First-principles data

Be<sub>2</sub>Cd<sub>3</sub>SeTe<sub>4</sub> [I-4m2, No. 119] by PET-OMat-S+D3(BJ) (machine-learned potential) => cell volume per atom 28 Å³/atom
Ru3Pt2Ni [P4/mmm], +1.5% biaxial strain in the (100) plane by DFT-r2SCAN (remark: without LO-TO splitting) => maximum zone-center phonon frequency (no LO-TO splitting) 234 1/cm
Al<sub>4</sub>CuIr<sub>2</sub> [R-3m, No. 166] by DFT (LDA) (remark: doubtful: it includes the strain energy of another functional's geometry) => ΔE<sub>f</sub> -0.7 eV per atom
Ag<sub>2</sub>AlCu [P4/mmm, No. 123] by rev-vdW-DF2 => near-Fermi-level density of states (DOS, window half-width ≈ 0.4 eV) 0.292 states/eV per atom
BiGe<sub>2</sub>SbTe<sub>5</sub> [Cm, No. 8] by PET-OMat-S (machine-learned potential) => ΔE<sub>f</sub> -0.1 eV per atom
NiAs-type AlAs [P63/mmc], -2.4% biaxial strain in the (0001) plane by GFN1-xTB (tight binding) (remark: doubtful: it relaxed to a cell whose proportions differ from the given one's by over 8%) => cell volume per atom 16 Å³/atom; vs measured: unstrained AlAs (F-43m): volume = 22.67 Å³/atom (diffraction)
La2Bi2O4SeS [Pm] by r2SCAN+D4 => CBM effective mass 0.93 m₀
CCuNSe [P6<sub>3</sub>mc, No. 186] by PET-OMat-S (machine-learned potential) => arithmetic mean of the Voigt and Reuss shear moduli 15.24 GPa, E<sub>VRH</sub> 40.69 GPa, stiffness matrix element C11 46.66 GPa, stiffness matrix element C12 27.56 GPa, stiffness matrix element C13 22.01 GPa, stiffness matrix element C33 178.9 GPa
AlMoNi [P-6m2, No. 187] by RPA@r2SCAN (remark: doubtful: it includes the strain energy of another functional's geometry) => ΔE<sub>f</sub> -0.1 eV per atom
AlH<sub>6</sub>KLiNa [F-43m, No. 216] by r2SCAN+D3(BJ)-ATM => harmonic average of the effective mass of holes over crystal directions 0.635 m₀, ω<sub>max</sub>(Γ) of the simulation cell 1616 1/cm
NiSi<sub>2</sub>Y<sub>2</sub>Zn [Pmm2, No. 25], under 2.5 GPa pressure by DFT-PBEsol (remark: doubtful: it relaxed to a cell whose proportions differ from the given one's by over 8%) => lowest Γ-point phonon frequency excluding acoustic modes (imaginary reported as negative) 115.0 1/cm
Ga<sub>3</sub>InP<sub>2</sub>Sb<sub>2</sub> [R3m, No. 160] by vdW-DF2 => lowest Γ-point phonon frequency excluding acoustic modes (imaginary reported as negative) 26.39 1/cm